crystal  space group  case  theory  remark  result  lab value
trigonal TlAl3P4  P3m1, trigonal  -  SG4  without LO-TO splitting  maximum zone-center phonon frequency (no LO-TO splitting) 449 cm-1  -
FeSi-type PdAl  -  -  DFT (LDA)  doubtful  N(E) within ~0.2 eV of EF 0.242 states/eV per atom  -
monoclinic LuInSb2O8  Cm, monoclinic  -  DFT-PBEsol  -  V/N 14.5 A^3/atom  -
orthorhombic Nb3Ga  Pmmn, orthorhombic  -  r2SCAN+SOC  -  V/N 17.3 A^3/atom  Nb3Ga (Pm-3n): volume 17.21 Å³/atom (diffraction)
tetragonal Zn5AuCu2  I4/mmm, tetragonal  -  MACE-MPA-0 (machine-learned potential)  -  compression modulus 101 GPa  -
tetragonal CaNi4SiP2  P4/mmm, tetragonal  -  DFT-r2SCAN  -  basal-plane resistivity due to electron-phonon scattering at 300 K 17.46 μΩ-cm; 300 K lattice-scattering resistivity along c 25.98 μΩ-cm; e-ph coupling constant 0.351; mean free path of electrons at 300 K 6.763 nm  -
cubic Sr2ZrFeO6  Fm-3m, cubic  -  DFT-r2SCAN  -  lowest ω_opt(Γ) (< 0 if imaginary) -109.3 cm-1  -
Pb7S5Se2  R-3m  -  DFT-PBEsol  -  compression modulus 58 GPa  -
monoclinic Sn2Mn2S3Te  Pm, monoclinic  -  MACE-MPA-0 (machine-learned potential)  -  compression modulus 29 GPa  -
monoclinic CsRbAuF6  Cm, monoclinic  -  DFT-r2SCAN  -  V/N 18.0 A^3/atom  -
tetragonal Hf2TaAl  P4/mmm, tetragonal  -  DFT-PBEsol  -  lowest ω_opt(Γ) (< 0 if imaginary) 118.3 cm-1  -
orthorhombic Ni4Mn3Cu  Fmm2, orthorhombic  -  AM05  -  N(E) within ~0.4 eV of EF 1.128 states/eV per atom; spin polarization near the Fermi level -12.39 %; maximum atom-resolved spin moment 3.314 μ_B  -
orthorhombic CuSiO3  Pmma, orthorhombic  -0.5% biaxial strain parallel to (001)  DFT (LDA)  not the ground state  maximum atom-resolved spin moment 0.639 μ_B  -
Sr2In2O5  C2/m  -  PET-OMat-S (machine-learned potential)  -  lowest ω_opt(Γ) (< 0 if imaginary) 95.76 cm-1; average lattice thermal conductivity at 300 K 4.002 W/m·K; directionally averaged lattice thermal conductivity at 300 K without isotope scattering 4.005 W/m·K  -
trigonal AuBiAs  P3m1, trigonal  -  DFT-HSE06  -  theoretical VBM–CBM gap 0.00 eV  -
monoclinic ZnBiS2Cl  C2/m, monoclinic  -  DFT-r2SCAN  -  mass density 5.708 g/cm3; average nearest-neighbour interatomic distance 2.525 angstrom; cell length a 12.37 angstrom; b-axis length 3.877 angstrom; cell parameter along the c axis 9.075 angstrom; lattice parameter β (conventional cell) 91.41 deg  -